Calculated properties

* ZrTiGe<sub>2</sub>O<sub>8</sub> (space group P2/c), 2:2 superlattice: hybrid DFT (HSE06) calculated band gap 4.58 eV
* Hf<sub>2</sub>Rh<sub>3</sub> (space group I4/mmm): rSCAN calculated band gap 0.00 eV
* ZrTiO<sub>4</sub> (space group Pmmm), 1:1 superlattice: DFT (r2SCAN) calculated band gap 2.28 eV [experiment: ZrTiO4 (alloy, Pbcn): band gap = 3.65 eV (diffuse reflectance at room temperature)]
* TbYCuInC (space group Pmm2), 2:2 superlattice: HSE12s calculated band gap 0.00 eV
* HfAg (space group P4/nmm): DFT (LDA) calculated band gap 0.00 eV
* Y<sub>4</sub>PdAuPb<sub>2</sub> (space group Pm), 1:1 superlattice: AM05 calculated band gap 0.00 eV
* Rh<sub>3</sub>Pt (space group I4/mmm): LDA (VWN) calculated band gap 0.00 eV
* NbAs (space group I4<sub>1</sub>md): mBEEF calculated band gap 0.00 eV [experiment: band gap = 0 eV (a metal, no gap)]
* HfLi<sub>2</sub>AgAuHg (space group Pc), 2:2 superlattice: DFT (PBEsol) calculated band gap 0.00 eV
* AlGaSe<sub>3</sub> (space group Pmm2), 1:1 superlattice: DFT (LDA) calculated band gap 0.66 eV
* Ti<sub>2</sub>Pd<sub>3</sub>Pt<sub>3</sub> (space group R-3m), 2:2 superlattice: MS-B86bl calculated band gap 0.00 eV
* BaCa2SnO (space group P4/mmm): hybrid DFT (HSE06) calculated band gap 0.00 eV
* Ca<sub>2</sub>Al<sub>4</sub>SnGe (space group Cmmm): HSEsol calculated band gap 0.00 eV
* NiO2, sheet: rVV10 calculated band gap 1.28 eV
* Ta<sub>2</sub>Ti<sub>2</sub>WRu<sub>3</sub> (space group P4/mmm), 4:4 superlattice: OFR2 calculated band gap 0.00 eV
* Pd2AgAl (space group P4/mmm): WC calculated band gap 0.00 eV